Computed values

compound, space group, case, experiment, functional, remark, refractive index, birefringence
rock-salt KBr, -, using the r2SCAN-rVV10 relaxed structure, "refractive index 1.539 (at 1701.2 nm, 295.15 K)", "r2SCAN+rVV10 with independent particles and HSE06's gap, at 589 nm", -, 1.63, 0.000
layered perovskite Sr2Nb2O7, Cmc21, -, "refractive index 2.16 (at 589 nm, middle principal value)", HSE06+D3, "of the electrons alone, at long wavelengths", 2.03, 0.100
scheelite-type SrMoO4, I41/a, -, "refractive index 1.94 (scheelite, single crystal)", revPBE+D3, "of the electrons alone, at long wavelengths", 1.89, 0.00261
tetragonal spinel LiZnNbO4, -, -, -, DFT (PBEsol), "of the electrons alone, at long wavelengths", 2.15, 0.0471
zinc-blende GaP, F-43m, on the r2SCAN structure, refractive index 3.36 (at 640 nm), "r2SCAN with independent particles and r2SCAN's gap, at 589 nm", -, 3.47, 0.000
cubic CeO2, -, based on the r2SCAN crystal structure, refractive index 2.33, "r2SCAN with spin-orbit coupling, by independent particles and with the shift to HSE06's gap, at 589 nm", -, 2.53, 0.000
CsCl-type CsBr, Pm-3m, -, refractive index 1.6984 (at 589.3 nm), PBE+D3, "of the electrons alone, at long wavelengths", 1.75, 0.000
NdPO4, P21/c, -, "refractive index 1.793 (monazite, at 589 nm, least principal value, natural mineral)", r2SCANh, "of the electrons alone, at long wavelengths", 1.79, 0.0663